DFT results

Li3NiCoMnO6 [C2]
functional: r²SCAN0
volume per atom: 8.2 A^3/atom

celestine (SrSO₄)
functional: PBEsol
volume per atom: 12.7 A^3/atom
experimental value: volume 12.83 Å³/atom (diffraction)

YCl₃ [C2/m, No. 12]
functional: vdW-DF3-opt2
volume per atom: 29.6 A^3/atom
experimental value: volume 31.05 Å³/atom (diffraction)

type-I clathrate K₄Si₂₃
functional: PBE0
volume per atom: 20.1 A^3/atom
experimental value: volume 20.24 Å³/atom (diffraction)

tetragonal BaMoO₄
functional: PBE+U
volume per atom: 17.3 A^3/atom
experimental value: volume 16.67 Å³/atom (298 K, diffraction)

K₂EuGeSe₅ [P2₁/c, No. 14]
functional: BEEF-vdW
volume per atom: 31.0 A^3/atom
experimental value: volume 29.22 Å³/atom (167 K, diffraction)

LaRu₄Sb₁₂ [Im3̄, No. 204]
functional: PBE0
volume per atom: 23.4 A^3/atom

Cr3Si-type V₃Ge
functional: HSE06
volume per atom: 13.4 A^3/atom
experimental value: volume 13.48 Å³/atom (diffraction)

Fe₂Mo₃O₈ [P6₃mc, No. 186]
functional: revPBE
volume per atom: 11.4 A^3/atom
experimental value: volume 11.20 Å³/atom (diffraction)

LiMnPO₄ [Pnma, No. 62]
functional: RPBE
volume per atom: 11.5 A^3/atom
experimental value: volume 10.81 Å³/atom (diffraction)

KB3O5 [P21/c]
functional: r²SCANh
volume per atom: 12.0 A^3/atom

hexagonal ReB2 [P63/mmc]
functional: r²SCAN, at 300 K with vibrations
volume per atom: 9.2 A^3/atom
experimental value: volume 9.08 Å³/atom (diffraction)

KV₂O₄(IO₃)₃ [Ima2, No. 46]
functional: revPBE
volume per atom: 18.3 A^3/atom
experimental value: volume 15.30 Å³/atom (293 K, diffraction)

NiAs-type PtSn [P6₃/mmc, No. 194]
functional: rVV10
volume per atom: 21.6 A^3/atom
experimental value: volume 19.78 Å³/atom (diffraction)

C15 YFe₂
functional: PBEsol
volume per atom: 15.1 A^3/atom

Nb₅Ga₃ [I4/mcm, No. 140]
functional: r²SCAN0
volume per atom: 16.6 A^3/atom
experimental value: volume 16.78 Å³/atom (diffraction)

calcite-type ZnCO₃
functional: MS2
volume per atom: 9.3 A^3/atom
experimental value: volume 9.39 Å³/atom (diffraction)

zinc-blende CdSe
functional: HSE06
volume per atom: 29.0 A^3/atom
experimental value: CdSe (P63mc): volume 28.05 Å³/atom (diffraction)

CdI2-type VCl₂ [P3̄m1, No. 164]
functional: r²SCAN+D3
volume per atom: 21.1 A^3/atom

CuSO₄·5H₂O [P1̄, No. 2]
functional: revPBE
remark: it relaxed far from the starting structure
volume per atom: 11.4 A^3/atom
experimental value: volume 8.72 Å³/atom (diffraction)

HoAu₂ [I4/mmm, No. 139]
functional: BEEF-vdW
volume per atom: 21.5 A^3/atom
experimental value: volume 20.15 Å³/atom (diffraction)

corundum-type Mg₄Nb₂O₉
functional: LDA
volume per atom: 10.4 A^3/atom
experimental value: volume 10.79 Å³/atom (diffraction)

wurtzite AlN [P63mc]
functional: r2SCAN
volume per atom: 10.4 A^3/atom
experimental value: volume 10.43 Å³/atom (diffraction)

dolomite CaMg(CO₃)₂
functional: BLYP
volume per atom: 11.3 A^3/atom
experimental value: volume 10.71 Å³/atom (diffraction)